Computed values

Compound; Symmetry; Case; Theory; Remark; Result; measured
tetragonal magnesium tin oxide (MgSnO2); P4mm, No. 99; -; rev-vdW-DF2; -; atomic volume 17.6 Å3/atom; -
tetragonal strontium zirconium titanium oxide (Sr2ZrTiO6); P4/mmm, No. 123; P4/mmm ordered phase, 33% dissimilar pairs; PET-OMat-S (machine-learned potential); -; energy relative to the Fm-3m ordering 17.18 meV/atom; -
orthorhombic Fe-Ni compound Fe5Ni3; C222, No. 21; -; SevenNet-0 (machine-learned potential); -; ΔEf -0.06 eV/atom; -
monoclinic In2Ge2O7; -; +1.5% biaxial strain parallel to (001); HSE06@PBE; -; calculated direct gap Eg,dir 3.626 eV; unstrained In2Ge2O7 (C2/m): band gap 4.43 eV
orthorhombic InAl5P2As4; Pmm2, No. 25; -; PET-OMat-S (machine-learned potential); -; Debye temperature derived from elastic moduli 379.8 K; -
cubic titanium oxide (TiO2); Fd-3m, No. 227; at p = 1.5 GPa; rigid-ion Morse (force field); -; atomic volume 22.9 Å3/atom; TiO2 (P42/mnm) at ambient pressure: volume 10.41 Å³/atom (diffraction)
SrCoNO2; P4/mmm; -; LDA; -; "mean density of states in a window of roughly ±0.2 eV centred on EF 0.763 states/eV per atom; degree of spin polarisation around EF -32.73 %; largest single-site spin moment (m_max) 0.322 μB"; -
rhombohedral tantalum molybdenum oxide (Ta2Mo2O11); R-3m, No. 166; +1.5% axial strain in the [11-20] direction; PBE+D3(BJ); -; "length of lattice vector a 5.675 Å; unit-cell parameter c 25.08 Å; theoretical density 5.145 g/cm^3; mean nearest-neighbour distance 1.815 Å; smallest first-neighbour distance of tantalum 1.919 Å; longest Ta bond length in the first coordination shell 2.055 Å"; unstrained Ta2Mo2O11 (R-3m): a = 5.625, c = 25.151 Å (296 K, powder X-ray diffraction)
monoclinic NbS2Cl2; C2/m, No. 12; -2.4% axial strain along [100] at fixed cross-section; r2SCAN+D3(BJ); doubtful; me* 2.34 mₑ; -
trigonal ordered ZnS0.5Se0.5; P3m1, No. 156; -; PW91; -; calculated energy band gap 1.43 eV; -
monoclinic zirconium tungsten oxide (ZrWO5); Pm, No. 6; -1.5% biaxial strain parallel to (100); PBEsol; doubtful; E(ε) − E(0) 4.614 meV/atom; -
rock-salt YBi; Fm-3m; -; HSE06; -; calculated energy band gap 0.00 eV; band gap 0 eV (metallic, no gap)
wurtzite AlSb; -; in the GaSb lattice; PBE; -; "VRH shear modulus G 28.52 GPa; Young's modulus E in the Hill approximation 72.06 GPa; elastic tensor component C13 24.03 GPa; elastic tensor component C33 106.6 GPa; elastic tensor component C44 23.11 GPa"; unstrained AlSb (F-43m): shear modulus 33 GPa (polycrystal, 298 K), Young's modulus 83 GPa (polycrystal, 298 K)
monoclinic TiGeSi; C2/c, No. 15; +1% axial strain in the [001] direction; vdW-DF-C09; -; mean density of states in a window of roughly ±0.2 eV centred on EF 0.379 states/eV per atom; -
monoclinic Sn2CSi5; Pm, No. 6; -; GFN1-xTB (tight binding); -; minimum optical phonon frequency ω_min at the Γ point (imaginary modes negative) 13.79 cm-1; -
trigonal Co-Ag-Al compound CoAgAl; P3m1, No. 156; -; SevenNet-0 (machine-learned potential); -; atomic volume 14.1 Å3/atom; -
SrFe2ZrO6; Imm2; -; rigid-ion Morse (force field); -; atomic volume 11.5 Å3/atom; -
A15 V3Pb; -; -; AM05; -; mean density of states in a window of roughly ±0.2 eV centred on EF 1.480 states/eV per atom; -
trigonal chromium titanium hafnium nitride (CrTiHfN3); P3m1, No. 156; -; PBEsol; -; ΔEf -1.49 eV/atom; -
hexagonal WSSe; P-6m2, No. 187; in the ReSSe lattice; r2SCAN; -; calculated energy band gap 0.94 eV; WSSe (P3m1): optical gap 1.84 eV (film, 1 layer, photoluminescence band centre)
tetragonal strontium oxide (SrO2); I4/mmm, No. 139; -; PBEsol; -; "length of lattice vector a 3.523 Å; unit-cell parameter c 6.633 Å; theoretical density 4.825 g/cm^3; mean nearest-neighbour distance 1.850 Å; min. NN distance for Sr 2.573 Å"; a = 5.03 Å (CaC2 type, larger face-centred tetragonal cell), density 4.7 g/cm³ (tetragonal)
trigonal ScGe2SbTe5; P3m1, No. 156; -; rev-vdW-DF2; -; ΔEf -0.41 eV/atom; -
tetragonal barium strontium niobium oxide (BaSrNb2O6); P4/mmm, No. 123; at p = 10 GPa; r2SCAN; -; atomic volume 12.8 Å3/atom; -
orthorhombic Cu2MnGeS4; Pmn2_1, No. 31; -; TASK; -; net spin moment 0.62 μB per atom; -